Simulation summary

Ga2Cr [P6/mmm] / PBE / largest local moment 2.94 μ_B / net magnetization 0.00 T / absolute value of the spin polarization at EF 0.0 % / energy by which FM order is favored over the best competing order -163 meV per magnetic atom
Co2CaLi2N2 [Cmmm] / r2SCAN / largest local moment 1.42 μ_B / net magnetization 0.00 T / energy by which FM order is favored over the best competing order -228 meV per magnetic atom
Cu4MgGd [F-43m] / r2SCAN / largest local moment 7.12 μ_B / net magnetization 0.00 T / absolute value of the spin polarization at EF 0.0 % / energy by which FM order is favored over the best competing order -22 meV per magnetic atom
Ce3AcTe2F8 [Pmc21] / r2SCAN+U (remark: the magnetic order is undecided) / largest local moment 0.96 μ_B / net magnetization 0.14 T / energy by which FM order is favored over the best competing order 0.0 meV per magnetic atom
Mn2AlSbO6 [R3] / r2SCAN / largest local moment 4.14 μ_B / net magnetization 0.00 T / energy by which FM order is favored over the best competing order -42 meV per magnetic atom
L12 CoNi3 [Pm-3m] / r2SCAN / largest local moment 1.95 μ_B / net magnetization 1.12 T / absolute value of the spin polarization at EF 77 % / energy by which FM order is favored over the best competing order 86 meV per magnetic atom; vs experiment: CoNi3 (alloy, Fm-3m): ordered moment = 1.9 μB (for Co, neutron diffuse scattering); CoNi3 (Fm-3m): saturation moment per atom = 0.9 μB (extrapolated to 0 K and infinite field, magnetic induction)
TcK2O4 [I4/mmm] / HSE06 / largest local moment 0.43 μ_B / net magnetization 0.00 T
Cu3Mn3BAs2 [P-62m] / r2SCAN / largest local moment 3.68 μ_B / net magnetization 0.00 T / absolute value of the spin polarization at EF 0.0 % / energy by which FM order is favored over the best competing order -110.3 meV per magnetic atom